DFT results

HfWO4 (space group I4_1md), (100) face, 10.2 Å thick film / DFT (r2SCAN) / electron work function: 3.81 eV
In3Te4 (space group R-3m), Al atom occupying an In lattice site (site 1 of 2), 1 out of 12 / rVV10 (remark: doubtful) / density of electronic states g(E) within roughly 0.4 eV on either side of the Fermi level: 0.326 states/eV per atom
MgZr3Ti2 (space group P4/mmm), (110) surface, 8.5 Å film / DFT-LDA / density of electronic states g(E) within roughly 0.2 eV on either side of the Fermi level: 1.487 states/eV per atom
Sn4Hf3ZrS12 (space group Pm) / PET-OMAD-S (machine-learned potential) / atomic volume: 22.9 A^3/atom
KNaPuCl6 (space group Cm) / PBEsol+SOC / calculated energy gap: 0.27 eV
NaIrS2 (space group P-3m1) / hybrid DFT (HSE06) / calculated direct band gap: 2.417 eV
InSnI3 (space group C2/m), (110) face, 8.6 Å thick film / SOGGA (remark: doubtful: it includes the strain energy of another functional's geometry) / E_surf: 0.14 J/m²
Na2ScO6I (space group R-3) / DFT (r2SCAN) / calculated largest eigenvalue gap in the neighborhood of the Fermi level: 3.082 eV / calculated energy separation between the highest filled and lowest empty states: 3.082 eV
NbW3S3Se5 (space group Pm), neutral Nb interstitial, 24-atom simulation cell, with respect to the elemental phases / r2SCAN+SOC (remark: doubtful: it includes the strain energy of another functional's geometry) / E_f: 1.08 eV
SrCaCu2P2 (space group P-3m1), neutral Ca vacancy, cell size N_atoms = 24 / hybrid DFT (HSE06) / density of electronic states g(E) within roughly 0.4 eV on either side of the Fermi level: 0.172 states/eV per atom
Tl2Cu2ZrS4 (space group C2/m), (010) face, 5.6 Å thick film / hybrid DFT (HSE06) / E_vac − E_CBM: 3.08 eV
Sn3O4 (space group P2_1/c), Si atom occupying a Sn lattice site (3-fold site), 1 out of 12 / GW (G0W0@r2SCAN) / calculated largest eigenvalue gap in the neighborhood of the Fermi level: 2.075 eV / calculated energy separation between the highest filled and lowest empty states: 2.075 eV; vs measured: Sn3O4 (P21/c): band gap = 2.61 eV (nanostructure, diffuse reflectance)